How well do first-principles methods describe ZrGa2-type TiAl2?

Volume: calculated: AM05 15.56 Å³/atom; mBEEF 15.57 Å³/atom; LDA 15.15 Å³/atom; HSE06 15.68 Å³/atom; HSE03 15.72 Å³/atom; N12 15.39 Å³/atom; PBEsol 15.56 Å³/atom; r2SCAN 15.71 Å³/atom; MS-PBEl 15.97 Å³/atom; PBE 15.96 Å³/atom; PET-OMAD-S (machine-learned potential) 15.55 Å³/atom; vdW-DF2 16.66 Å³/atom; r2SCAN+rVV10 15.64 Å³/atom; revTPSS 15.56 Å³/atom | measured: 16.09 Å³/atom (diffraction)